First-principles data

When Pb3CdSe4 in Amm2 (at 3 GPa) is calculated with GW (G0W0 from HSE06), the calculated energy band gap is 0.79 eV.
When Hf4FeGa in P4/mcc is calculated with HISS+SOC, the calculated energy band gap is 0.00 eV.
When ordered BaSi0.5Ge0.5Te3 in P-1 (ordered, space group P-1, 0% unlike pairs) is calculated with HSE06, the calculated energy band gap is 1.48 eV.
When epsilon-Cu3Sn in Pmmn (-2.4% uniaxial strain along [010]) is calculated with PBEsol, the calculated energy band gap is 0.00 eV. In experiments on unstrained Cu3Sn (Cmcm), the band gap is 0 eV (metallic, no gap).
We ran WC on ZnBa3P2O in P4/mmm and found that its calculated energy band gap is 0.37 eV.
We ran optPBE-vdW on Mo6BaKTe6 in P-6 and found that its calculated energy band gap is 0.00 eV.
We ran HSE06 on Ge3Sn3Si2 in Cm (+1.5% biaxial strain in the (001) plane) and found that its calculated energy band gap is 0.58 eV.
We ran BEEF-vdW on Ag3Hf5 in P4/mmm (at the lattice parameters of Hf5Pd3) and found that its calculated energy band gap is 0.00 eV.
When ordered Al0.5Ga0.5Te in P4/nmm is calculated with r2SCAN+D3(BJ), the calculated energy band gap is 0.00 eV.
When Zr3Ba4Se10 in I4/mmm is calculated with evGW@r2SCAN, the calculated energy band gap is 0.85 eV.
When ordered Ga0.8Al0.2P0.6Sb0.4 in Imm2 is calculated with HSE06, the calculated energy band gap is 1.19 eV.
We ran LDA+SOC on Mo2W4Nb in Cm ((001) in-plane biaxial strain of +3%) and found that its calculated energy band gap is 0.00 eV.
We ran rev-vdW-DF2 on AlRb3F6 in I4/m and found that its calculated energy band gap is 6.17 eV.
We ran HSE06 on AuInSnTe4 in I-4 (on the lattice of AgInSnTe4) and found that its calculated energy band gap is 0.93 eV.
We ran HSE06 on AlB2N3 in P63mc and found that its calculated energy band gap is 5.24 eV.
When HfZrSi in I4/mmm is calculated with BLYP, the calculated energy band gap is 0.00 eV.